Simulation summary

A free-standing 2D crystal of monoclinic Bi4InSbTe9 in Cm (number of layers: 2) was studied in HSE06+D3(BJ) (remark: doubtful), where its EA equals 4.71 eV.
A slab cut parallel to the (001) plane of ordered Sn0.5Ge0.5O2 (~8 Å thick ({101} of the parent tetragonal lattice)) was studied in WC, where its EA equals 6.40 eV.
alpha-quartz germania(0001) surface (5.8 Å slab) was studied in hybrid DFT (HSE06), where its EA equals 5.90 eV.
trigonal ordered InP0.5Sb0.5(11-20) surface in P3m1 (6.6 Å slab) was studied in RPBE, where its EA equals 4.04 eV.
A free-standing 2D crystal of monoclinic ordered Sn0.5Ge0.5S0.5Se0.5 in Pm (number of layers: 1) was studied in DFT-PBE (remark: doubtful), where its EA equals 3.86 eV.
Within BLYP+D3, rhombohedral ordered Ga0.25Al0.75Sb(11-20) surface in R3m (4.4 Å slab) is found to have an EA of 3.13 eV.
Within hybrid DFT (HSE06), a free-standing 2D crystal of molybdenum diselenide (MoSe2) is found to have an EA of 3.50 eV.
Within PBE+D3(BJ), a free-standing 2D crystal of monoclinic Sb4Ga2Se6Te3 in Cm (number of layers: 2) (remark: doubtful) is found to have an EA of 4.12 eV.
orthorhombic ordered In0.5Ga0.5S(100) surface in Pmn2_1 (7.5 Å slab) was studied in WC, where its EA equals 4.44 eV.
2H-Si0.5Ge0.5(10-10) surface (10.2 Å film with H-terminated surfaces) was studied in SCAN, where its EA equals 3.56 eV.
A slab cut parallel to the (010) plane of YScInN3 (thickness t ≈ 7 Å (ordered-cell indices), Al substitution at the outermost Y sites) was studied in WC, where its EA equals 3.90 eV.
Within r2SCAN+D3(BJ), a free-standing 2D crystal of triclinic arsenic(III) sulfide (As2S3) in P-1 (number of layers: 2) is found to have an EA of 3.57 eV.
A free-standing 2D crystal of trigonal platinum(IV) sulfide (PtS2) in P-3m1 (number of layers: 3) was studied in DFT-PBE, where its EA equals 4.64 eV.
rhombohedral ZnGePAs(11-20) surface in R3m (7.8 Å slab) was studied in DFT-PBEsol, where its EA equals 4.71 eV.
wurtzite indium(III) nitride(10-10) surface (12.3 Å slab) was studied in DFT (r2SCAN), where its EA equals 4.87 eV. Measurements on InN (P63mc) find an electron affinity of 5.7 eV.
The (010) facet of monoclinic antimony(III) phosphate (SbPO4) in P2_1/m (10.9 Å slab) was studied in DFT (r2SCAN), where its EA equals 3.09 eV.
The (10-10) facet of trigonal lutetium trifluoride (LuF3) in P-3m1 (6.6 Å slab) was studied in PBE+D3(BJ), where its EA equals 2.01 eV.
tetragonal ordered ZnSe0.5Te0.25S0.25(100) surface in I-42m (5.7 Å slab) was studied in DFT (r2SCAN), where its EA equals 3.55 eV.
A sheet of 2H-WS2 in P63/mmc (2 layers) was studied in rev-vdW-DF2, where its EA equals 4.15 eV. In experiments on WS2 (R3m), the electron affinity is 3.62 eV (film, 1 layer, inverse photoemission with UPS).
Within DFT (LDA), the (100) surface of ScTaO4 in I-4m2 (5.9 Å film) is found to have an EA of 4.47 eV.
Within r2SCAN+rVV10, a sheet of WSeTe in P63mc (2 layers) (remark: doubtful) is found to have an EA of 3.38 eV.
zinc-blende ZnS(110) surface in F-43m (5.8 Å slab) was studied in DFT-PBE, where its EA equals 3.60 eV. Experiment gives it an electron affinity of 3.8 eV ((110) face, photoemission ionisation energy minus band gap).
A sheet of BiSb3Se2Te2S2 was studied in DFT-PBE, where its EA equals 4.51 eV.
Tantalum at the molybdenum position (Ta_Mo) in a sheet of molybdenum(VI) oxide (MoO3) (12.5% Ta-doped) was studied in DFT-PBEsol (remark: doubtful), where its EA equals 8.21 eV.
Within DFT (r2SCAN), tetragonal ordered Sc0.5Al0.5N(110) surface in P4/mmm (8.6 Å slab) is found to have an EA of 1.89 eV.
Within HSE06@PBE, a neutral lithium vacancy (V_Li) in a sheet of lithium hydroxide (LiOH) (simulation box of 24 atoms) is found to have an EA of 4.46 eV.
The (001) surface of rock-salt BaO in Fm-3m (8.4 Å film) was studied in DFT-PBEsol, where its EA equals 1.07 eV. In experiments on BaO (Fm-3m), the electron affinity is 1 eV (single crystal, approximate value, optical).
orthorhombic ordered Na0.5Li0.5AlSe2(100) surface in C222_1 (9.1 Å slab) was studied in r2SCAN+rVV10, where its EA equals 3.65 eV.
A free-standing 2D crystal of trigonal MoSSe in P3m1 (number of layers: 4) was studied in PBE+D3(BJ) (remark: doubtful), where its EA equals 5.82 eV.
Within PBEsol0, a sheet of BiSc3Se2Te3S (remark: doubtful) is found to have an EA of 4.65 eV.
A free-standing 2D crystal of alpha-arsenic tritelluride (number of layers: 2) was studied in r2SCAN+D3(BJ), where its EA equals 4.20 eV.
tetragonal CuPN2(110) surface in I-42d (7.7 Å slab) was studied in PBE+D3(BJ), where its EA equals 4.15 eV.